Simulation summary

wurtzite indium nitride; rev-vdW-DF2; stiffness matrix element C44: 44.39 GPa; VRH Poisson's ratio: 0.319; empirical-model Hv: 7.658 GPa; longitudinal acoustic velocity (polycrystalline average): 5.374 km s⁻¹; shear sound speed (polycrystalline): 2.769 km s⁻¹; Θ<sub>D</sub> (elastic): 365.0 K; vs experimental value: Knoop hardness = 1140 kgf/mm² (wurtzite), Debye temperature = 660 K (wurtzite, calorimetric, calorimetry); InN (P63mc): C44 = 55 GPa (film, grazing-incidence inelastic x-ray scattering)